First-principles data

When NbWSe3Te [P3m1, #156] (uniaxial [1-100] strain of -1%) is calculated with LDA, the mean density of states in a window of roughly ±0.2 eV centred on EF is 0.516 states/eV per atom.
When yttrium magnesium silicide (YMg3Si2) [P6/mmm, #191] (under 0.5 GPa pressure) is calculated with PBEsol, the V/N is 20 Å³/atom.
We ran PBE on A15 Ti3Pt (uniaxial [111] strain of -1.5%) and found that its V/N is 16 Å³/atom. In the lab, unstrained Ti3Pt (Pm-3n) shows a volume of 15.91 Å³/atom (diffraction).
We ran LDA on calcium titanium ruthenium oxide (Ca2TiRuO6) [P4/mmm, #123] and found that its mean density of states in a window of roughly ±0.2 eV centred on EF is 0.314 states/eV per atom, its modulus of rigidity (Hill average) is 94.81 GPa, its Young's modulus E in the Hill approximation is 248.0 GPa, its c11 is 326.5 GPa, its c12 is 185.3 GPa and its c13 is 118.2 GPa.
We ran MS2 on platinum palladium nickel silicide (PtPd3Ni2Si3) [Amm2, #38] and found that its mean density of states in a window of roughly ±0.2 eV centred on EF is 0.207 states/eV per atom.
When delafossite LaCuO2 [R-3m, #166] is calculated with HSE06+D3(BJ) (remark: doubtful: the step to a band edge, which was taken from another method's bands, may not hold here), the theoretical lowest direct bandgap is 4.164 eV.
We ran PBE on Co4GeSi3 [Pm, #6] and found that its total magnetic moment per atom is 0.1 μB per atom.
We ran PBEsol on strontium cobalt iridium oxide (Sr3CoIrO6) [R-3c, #167] and found that its total magnetic moment per atom is 0.4 μB per atom.
When MgZn3O4 [Cc] (-1% biaxial strain in the (001) plane) is calculated with LDA, the CBM effective mass is 0.22 m0.
We ran r2SCAN on hafnium molybdenum nitride (HfMo2N3) [C2/m, #12] (ε_biax = +2.4% in the (010) plane) and found that its mean density of states in a window of roughly ±0.4 eV centred on EF is 0.358 states/eV per atom.
We ran r2SCAN+rVV10 on Cd2SeTe [P4/nmm, #129] (initialized in the P4/nmm phase) and found that its mean density of states in a window of roughly ±0.2 eV centred on EF is 0.217 states/eV per atom.
When titanium tantalum molybdenum silicide (Ti2TaMoSi4) [Pmm2, #25] (ε_biax = -1.5% in the (001) plane) is calculated with WC, the theoretical band gap Eg is 0.0 eV.
We ran MACE-MPA-0 (machine-learned potential) on VPtNi intermetallic [Imm2, #44] and found that its V/N is 13 Å³/atom.
When AuSn2 intermetallic [I4/mmm, #139] (ε_biax = -3.6% in the (001) plane) is calculated with revPBE (remark: doubtful: the k-mesh, or the interpolation on it, may be too coarse), the mean density of states in a window of roughly ±0.2 eV centred on EF is 0.359 states/eV per atom and the mean carrier speed at the Fermi energy is 9.512 10⁵ m/s.
When HfZrTi2Si2Ge2 [Pm, #6] is calculated with SCAN, the theoretical band gap Eg is 0.0 eV.
When hafnium zirconium oxide (Hf3ZrO8) [I-42m, #121] is calculated with RPBE (remark: doubtful: it includes the strain energy of another functional's geometry), the relative energy vs. P-4m2 ordering is 0.414 meV/atom.
When SnSi4Ge5 [I-4m2] (+0.5% uniaxial strain along [110]) is calculated with LDA, the theoretical lowest direct bandgap is 0.182 eV.
When α-cristobalite SiO2 [P41212] is calculated with r2SCAN, the theoretical lowest direct bandgap is 6.148 eV. Experimentally, SiO2 (P42/mnm) has an optical gap of 8.75 eV (single crystal, 290 K, optical absorption threshold).
When Fe15Co [Pm-3m] is calculated with PBEsol, the V/N is 11 Å³/atom.
When RhCuAl2 [P4mm] is calculated with MACE-MPA-0 (machine-learned potential), the E_f is -0.5 eV atom⁻¹.
We ran PBEsol+D3(BJ) on α-B6O (uniaxial [1-100] strain of +1.6%) and found that its CBM effective mass is 0.34 m0.
We ran SevenNet-0+D3(BJ) (machine-learned potential) on cubic Sr2Si and found that its V/N is 35 Å³/atom. Experimentally, Sr2Si (Pnma) has a volume of 33.35 Å³/atom (diffraction).
When Ge2As2Te5 [P-3m1] (+1% uniaxial strain along [11-20], other dimensions held) is calculated with rev-vdW-DF2, the strain energy is 0.760 meV/atom and the axial stress under uniaxial loading (tensile positive) is 0.912 GPa.
When copper iron tantalum oxide (CuFeTaO4) [P4322, #95] is calculated with PBE+U, the largest on-site spin moment is 3.740 μB.
We ran optB88-vdW on sodium copper chloride (Na2CuCl3) [P-3m1, #164] (remark: doubtful) and found that its directionally averaged hole effective mass (harmonic mean) is 3.810 m0.
When NiRhCuAl [F-43m] is calculated with PBEsol (remark: doubtful), the mean density of states in a window of roughly ±0.2 eV centred on EF is 0.737 states/eV per atom.
When CdZn4SSe4 [R3m, #160] (uniaxial [0001] strain of -1.5%) is calculated with PET-OMAD-S (machine-learned potential), the strain energy is 1.533 meV/atom and the axial stress under uniaxial loading (tensile positive) is -1.423 GPa.
When Cd3ZnO4 [P-6m2] is calculated with PBEsol+D3(BJ) (remark: doubtful), the mean density of states in a window of roughly ±0.2 eV centred on EF is 0.035 states/eV per atom.
When CsPbBr2I [P4/mmm, #123] (ε_biax = -0.8% in the (100) plane) is calculated with PBE+D3, the strain energy is 0.976 meV/atom and the mean in-plane stress (negative in compression) is -0.441 GPa.
We ran MACE-MPA-0 (machine-learned potential) on Cd3CTe [Pmmm, #47] (remark: doubtful: it relaxed to a cell whose proportions differ from the given one's by over 8%) and found that its lowest Γ-point phonon frequency excluding acoustic modes (imaginary reported as negative) is 25.40 1/cm.
We ran r2SCAN on GeCO4 [F-43m] (remark: doubtful) and found that its directionally averaged hole effective mass (harmonic mean) is 1.877 m0.
We ran HSE06@PBE on Zn2SSe [P3m1] (-0.75% uniaxial strain along [0001]) and found that its theoretical band gap Eg is 2.7 eV.